When ruthenium(III) iodide (RuI₃) (C2/m) is calculated with LDA, the net magnetic moment μ is 0.0 Bohr magnetons per atom.
When BaCa2AlO4F (I4/mcm) is calculated with HSE06+BSE, the ground-state direct-exciton binding energy is 0.752 eV and the refractive index at λ = 589 nm from the Bethe–Salpeter equation is 1.913.
When CaMn2N3 (Cmcm) is calculated with PET-OMat-S (machine-learned potential) (remark: without LO-TO splitting), the ω_max(Γ) is 769 1/cm.
When Ti₄Pt₂Si₃Ge (Amm2) is calculated with HSEsol, the calculated E_gap is 0.0 eV.
We ran PBEsol0 on Pb₆SnSSe₆ (R3m) and found that its volume per atom is 28 A^3/atom.
We ran PBEsol on InGaWO₆ (P3̄1c) (-1.5% [0001] uniaxial strain, lateral dimensions fixed) and found that its E_strained − E_unstrained is 1.973 meV atom⁻¹ and its stress along the uniaxial loading direction (positive for tension) is -3.194 GPa.
We ran PBEsol on PuPt₂Si₂ (P4/nmm) (biaxially strained by +1% in the (001) plane) (remark: not the ground state) and found that its volume per atom is 17 A^3/atom.
We ran rev-vdW-DF2 on CoNiSn₆ (R3̄) and found that its calculated E_gap is 0.0 eV.
When Nb₅Se₄ (I4/m) (keeping the Hf₅Se₄ lattice) is calculated with r2SCAN, the mean nearest-neighbour distance is 2.712 Å and the mean radius of the first coordination shell around the niobium site is 3.056 Å.
We ran MACE-MPA-0+D3(BJ) (machine-learned potential) on SrSc₂HfO₆ (P4/mmm) and found that its lowest zone-centre optic mode frequency (negative when imaginary) is -259.0 1/cm.
When LuCuSn₂ (P4/nmm) is calculated with HISS+SOC, the calculated E_gap is 0.0 eV.
We ran SevenNet-l3i5 (machine-learned potential) on Pd2NiSi4 (R-3m) and found that its elastic modulus C44 is 32.05 GPa, its Poisson's ratio (Hill) is 0.421, its speed of sound (longitudinal, polycrystalline) is 4.948 km/s, its S-wave velocity of the polycrystalline material is 1.828 km/s and its elastic Debye temperature θD is 251.3 K.
We ran HSE06 on UMn4Al8 (I4/mmm) and found that its calculated E_gap is 0.0 eV.
We ran MACE-MPA-0 (machine-learned potential) on Y2Sc2InN5 (C2) and found that its S-wave velocity of the polycrystalline material is 4.546 km/s and its elastic Debye temperature θD is 635.5 K.
When CsRhSe₂ (R3̄m) is calculated with LDA, the lowest zone-centre optic mode frequency (negative when imaginary) is 66.23 1/cm.
When Y₂CoCrO₆ (R3̄) is calculated with PBEsol, the lattice parameter a is 5.366 Å, the unit-cell edge length c is 12.37 Å, the calculated density is 6.213 g/cm^3 and the mean nearest-neighbour distance is 1.966 Å.
When C₇H₆N₂ (P2₁) (1 GPa) is calculated with HSE06+D3, the volume per atom is 9 A^3/atom. Experiment gives C7H6N2 (P21) at ambient pressure a volume of 9.55 Å³/atom (110 K, diffraction).
When TaZnIn2 (P4/mmm) is calculated with WC (remark: doubtful: it includes the strain energy of another functional's geometry), the E_f is 0.2 eV per atom.
When Cd₃SeTe₂ (P3̄m1) is calculated with vdW-DF-C09, the N(E) within ~0.2 eV of EF is 0.393 states/eV per atom.
When PtCo₃Al₄ (P4/mmm) (+1.5% uniaxial deformation along [110]) is calculated with r2SCAN, the volume per atom is 12 A^3/atom.
When CoPd₂Zn (P4mm) is calculated with MVS, the N(E) within ~0.2 eV of EF is 0.639 states/eV per atom, the average Fermi velocity is 3.619 10⁵ m/s, the spin polarization ratio near the Fermi energy is -51.67 % and the largest local magnetic moment (spin contribution) is 1.949 μB.
When Mg₂PtPd₃ (Cmmm) (biaxially strained by +0.75% in the (001) plane) is calculated with LDA, the N(E) within ~0.2 eV of EF is 0.453 states/eV per atom.
We ran r2SCAN+D3(BJ) on C₇H₈O₂S (P1̄) and found that its E_f is -0.3 eV per atom.
We ran SevenNet-0 (machine-learned potential) on Zr₂S₃ (C2/m) (-1.5% uniaxial deformation along [100]) and found that its volume per atom is 21 A^3/atom.
We ran PBEsol on Cr2Ru3Ga (P4/mmm) and found that its lowest zone-centre optic mode frequency (negative when imaginary) is 125.7 1/cm.
When C4H6O2 (P21/c) (at 1.5 GPa) is calculated with RS-DDH, the calculated Eg^dir is 9.049 eV.
We ran PBEsol+SOC on MnLi2SiTe4 (I-42m) and found that its net magnetic moment μ is 0.6 Bohr magnetons per atom.
When Zn₂HgTe₃ (P1) is calculated with HSE06, the volume per atom is 28 A^3/atom.
When Ga₃BP₄ (I4̄2m) is calculated with r2SCAN, the hole conductivity effective mass (directional harmonic mean) is 0.261 m_0.
When MoRh2Co (Cmcm) is calculated with AM05 (remark: doubtful: it includes the strain energy of another functional's geometry), the E_f is -0.2 eV per atom.
When C₆H₂₈N₆S₆Pb₂ (P1̄) is calculated with HSE06, the calculated Eg^dir is 2.833 eV.
When KAlSe₂ (I4/mcm) (biaxially strained by -2.4% in the (001) plane) is calculated with r2SCAN, the median photon energy of the optical transitions is 6.646 eV, the E_strained − E_unstrained is 6.189 meV atom⁻¹ and the ⟨σ∥⟩ (tension positive) is -1.605 GPa.